Q: What does GGA-PBEsol give for ordered TiS<sub>0.75</sub>Se<sub>1.25</sub> (P3m1) (remark: doubtful: it includes the strain energy of another functional's geometry)?
A: The formation energy is -1.2 eV per atom.

Task: estimate the PET-OMat-S (machine-learned potential) result for V6SnSb (Pm-3) (+1% biaxial strain in the (110) plane).
Answer: volume 15 Å³ per atom

Q: What does GGA-PBE give for NiMn<sub>4</sub>Sb<sub>2</sub> (I4/mcm)?
A: The volume is 17 Å³ per atom.

Q: What does GGA-PBEsol give for NbBiPb<sub>2</sub>O<sub>6</sub> (P4/mmm)?
A: The lowest optical phonon at the zone centre (negative if imaginary) is -218.7 cm⁻¹.

Q: What does PBE0@PBE give for Bi<sub>2</sub>LiKO<sub>6</sub> (R32) (pressure: 12 GPa)?
A: The computed band gap is 2.0 eV.

Q: What does r²SCAN give for TiKPBr (R3m) (remark: doubtful: it includes the strain energy of another functional's geometry)?
A: The formation energy is -1.1 eV per atom.

Experimentally, CdTe (cubic, F-43m) has a band gap of 1.45 eV.
Task: estimate the r2SCAN+rVV10 result for cinnabar CdTe (P3121).
Answer: computed band gap 0.6 eV

Task: estimate the GGA-PBEsol result for Mg2SnCdSe4 (P4/mmm).
Answer: formation energy -0.8 eV per atom

Task: estimate the AM05 result for Al<sub>5</sub>AuS<sub>8</sub> (F-43m).
Answer: shear modulus (Hill average) 35.54 GPa, Young's modulus (Hill average) 94.39 GPa, elastic constant C11 120.6 GPa, elastic constant C12 76.91 GPa and elastic constant C44 49.24 GPa

Q: What does vdW-DF-cx give for monoclinic Hf3TeSSe4 (Cm, monoclinic)?
A: The computed band gap is 0.2 eV.

Task: estimate the GGA-PBEsol result for magnesium tin nitride (MgSnN<sub>2</sub>) (R3m) (remark: without LO-TO splitting).
Answer: highest zone-center phonon frequency 663 cm⁻¹

Q: What does GGA-PBEsol give for WNbTa<sub>2</sub>Se<sub>8</sub> (P2/m) (remark: doubtful: it includes the strain energy of another functional's geometry)?
A: The formation energy is -0.5 eV per atom.

Task: estimate the DFT-LDA result for NbHfSi<sub>2</sub> (Pmmm) (remark: doubtful: it includes the strain energy of another functional's geometry).
Answer: formation energy -0.5 eV per atom

Q: What does PBE+D3(BJ) give for sodium hydride (NaH) (Fm-3m) (-1% isotropic strain within the (001) plane)?
A: The energy relative to the unstrained cell is 0.411 meV/atom and the mean in-plane stress, positive in tension is -0.655 GPa.

Task: estimate the LAK result for RuHfSr<sub>2</sub>O<sub>6</sub> (P4/mcc).
Answer: density of states within about 0.4 eV of the Fermi level 0.438 states/eV per atom

Task: estimate the GGA-PBE result for AgIn (P4/mmm) (+0.5% biaxial strain in the (100) plane).
Answer: density of states within about 0.2 eV of the Fermi level 0.330 states/eV per atom, mean Fermi velocity 11.87 10⁵ m/s, energy relative to the unstrained cell 0.041 meV/atom and mean in-plane stress, positive in tension 0.018 GPa

Task: estimate the GGA-PBE result for W<sub>3</sub>Ta<sub>2</sub>CN<sub>4</sub> (P-6m2) (+2% isotropic strain within the (11-20) plane).
Answer: density of states within about 0.2 eV of the Fermi level 0.392 states/eV per atom

Q: What does GGA-PBE give for Cd<sub>4</sub>S<sub>2</sub>SeTe (P3m1)?
A: The lowest optical phonon at the zone centre (negative if imaginary) is 24.18 cm⁻¹.

Q: What does rVV10 give for ordered W<sub>0.25</sub>Mo<sub>0.75</sub>Se<sub>3</sub> (Pm)?
A: The mean distance from the Se site to its first shell of neighbours is 2.444 Å.

Task: estimate the HSE result for ordered Ge<sub>0.5</sub>Si<sub>0.5</sub>O<sub>2</sub> (I-4m2).
Answer: computed band gap 5.3 eV

Q: What does GGA-PBEsol give for sellaite (magnesium difluoride) (-3.6% isotropic strain within the (001) plane)?
A: The strain normal to the (001) plane is 2.612 %.

Task: estimate the GGA-PBE result for MnIrSb (F-43m) (in the NiMnSb lattice).
Answer: computed band gap 0.0 eV

When ZrS (P4/nmm) is measured, the volume is 19.88 Å³/atom (diffraction).
Task: estimate the r²SCAN result for WC-type zirconium monosulfide.
Answer: volume 18 Å³ per atom

Measurements on unstrained LiAlO2 (R-3m) find a = 2.799, c = 14.18 Å. Measurements on unstrained LiAlO2 (α, R-3m) find a density of 3.401 g/cm³.
Q: What does GGA-PBEsol give for layered α-lithium aluminium oxide (+1.5% isotropic strain within the (0001) plane)?
A: The lattice constant a is 2.845 Å, the lattice constant c is 14.13 Å, the density is 3.314 g/cm³, the mean distance to the nearest neighbour is 1.978 Å, the shortest distance from O to its first shell of neighbours is 1.931 Å and the longest distance from O to its first shell of neighbours is 2.121 Å.

In the lab, unstrained W2NiLi2O8 (P-1) shows a volume of 10.34 Å³/atom (diffraction).
Q: What does GGA-PBEsol give for W<sub>2</sub>NiLi<sub>2</sub>O<sub>8</sub> (P-1) (-0.5% isotropic strain within the (010) plane)?
A: The volume is 10 Å³ per atom.

Task: estimate the GGA-PBE result for ordered Mg<sub>0.25</sub>Cd<sub>0.75</sub>O (Cm).
Answer: density 5.607 g/cm³, mean distance to the nearest neighbour 2.109 Å, lattice constant a 12.98 Å, lattice constant b 3.553 Å, lattice constant c 6.197 Å and β of the conventional cell 118.2 °

Q: What does PBE0@PBE give for BaSrZr2O6 (Amm2) (-1.5% uniaxial strain along [010])?
A: The computed smallest direct gap is 6.040 eV.

Q: What does GGA-PBEsol give for cubic tungstia (-3% axial strain in the [001] direction) (remark: without LO-TO splitting)?
A: The highest zone-center phonon frequency is 718 cm⁻¹.

Task: estimate the GGA-PBEsol result for ordered Sc<sub>0.5</sub>Al<sub>0.5</sub>N (Pna2<sub>1</sub>) (-2.25% (100) biaxial strain, out-of-plane dimension fixed).
Answer: computed band gap 2.3 eV

Q: What does GGA-PBE give for In3GaAs2Sb2 (P-4m2)?
A: The lattice constant a is 4.464 Å, the lattice constant c is 12.61 Å, the density is 5.336 g/cm³ and the mean distance to the nearest neighbour is 2.700 Å.

When Sb2Te3 (R-3m) at ambient pressure is measured, a = 4.265, c = 30.444 Å (powder X-ray diffraction) and the density is 6.4918 g/cm³ (powder, X-ray density, XRD Rietveld refinement).
Q: What does PBE+D3(BJ) give for diantimony tritelluride (Sb<sub>2</sub>Te<sub>3</sub>) (R-3m) (pressure: 4 GPa)?
A: The lattice constant a is 4.171 Å, the lattice constant c is 29.03 Å, the density is 7.132 g/cm³, the mean distance to the nearest neighbour is 2.989 Å, the shortest distance from Sb to its first shell of neighbours is 2.964 Å and the longest distance from Sb to its first shell of neighbours is 3.087 Å.

Task: estimate the MACE-MPA-0 (machine-learned potential) result for AlAgPtMn (F-43m).
Answer: shear modulus (Hill average) 25.94 GPa, Young's modulus (Hill average) 73.53 GPa, elastic constant C11 153.0 GPa, elastic constant C12 146.5 GPa, elastic constant C44 71.52 GPa and Poisson's ratio (Hill average) 0.417